Crystal  Space group  Case  lab value  Functional  Remark  Highest phonon wavenumber at q = 0 (without LO–TO splitting) [cm^-1]
beta-gallium monoselenide  -  [1-100] axis strained uniaxially by -1.5%  unstrained GaSe (hexagonal layered (beta), P63/mmc): highest zone-centre phonon 306.4 cm⁻¹ (single crystal, Raman scattering)  r²SCAN+D3(BJ)  without LO-TO splitting  313
PdCuAsSe  #129  -  -  MACE-MPA-0 (machine-learned potential)  without LO-TO splitting  204
Ba2RhTaO6  Fm-3m  -  -  HSE06  without LO-TO splitting  829
Hf2CN4  #164  -  -  PET-MAD-S 1.6 (machine-learned potential)  without LO-TO splitting  2084
Zr3Cu2  I4/mmm  at 4 GPa  -  MACE-MPA-0 (machine-learned potential)  without LO-TO splitting  187
ZrSe2Br2  C2/m  -  -  r²SCAN+D3(BJ)  without LO-TO splitting  322
AuAlSSe  I212121  -  -  SG4  without LO-TO splitting  414
PdNiGe2Si2  #166  using the CoNiGe2Si2 cell parameters  -  r2SCAN  without LO-TO splitting  354
magnesium germanium diphosphide (MgGeP2)  #122  [001] axis strained uniaxially by +1.6%  -  PBEsol  without LO-TO splitting  380
Nb10SnPb  C2/m  -2.25% uniaxial strain along [100]  -  PET-OMAD-S (machine-learned potential)  without LO-TO splitting  243
Sc2ZrZn3  #123  -  -  PBEsol  without LO-TO splitting  214
BaPd2Si  #166  -  -  SevenNet-l3i5 (machine-learned potential)  without LO-TO splitting  286
silver orthothiophosphate (Ag3PS4)  #31  (001)-plane biaxial strain: +0.5%  -  PBEsol  without LO-TO splitting  518
VAu2  #139  -  -  PBEsol  not the ground state; without LO-TO splitting  201
thortveitite-type scandium digermanate  -  (100)-plane biaxial strain: +0.75%  -  HSE06  without LO-TO splitting  1036
L12 Fe3Pt  #221  (111)-plane biaxial strain: -1.5%  -  MACE-MPA-0 (machine-learned potential)  without LO-TO splitting  225
PtNi3O6  #146  (0001)-plane biaxial strain: +1%  -  HSE06  without LO-TO splitting  680
MgLuAlO4  #74  [010] axis strained uniaxially by -1%  -  PBEsol  without LO-TO splitting  658
montroydite (mercury monoxide)  -  (001)-plane biaxial strain: +2%  -  PBEsol+D3(BJ)  doubtful: it relaxed to a cell whose proportions differ from the given one's by over 8%; without LO-TO splitting  474
NbRu2Al  #225  [111] axis strained uniaxially by +1.5%  -  optB88-vdW  without LO-TO splitting  289
IrPtCu6  #123  -  -  PET-MAD-S 1.6 (machine-learned potential)  without LO-TO splitting  240
WPt2  Immm  -  -  HSE06  without LO-TO splitting  194
CaAuAlSi2  #119  -  -  HSE06  without LO-TO splitting  464
Li2MgSiSe3S  #1  using the Li2MgGeSe3S cell parameters  -  r2SCAN  without LO-TO splitting  478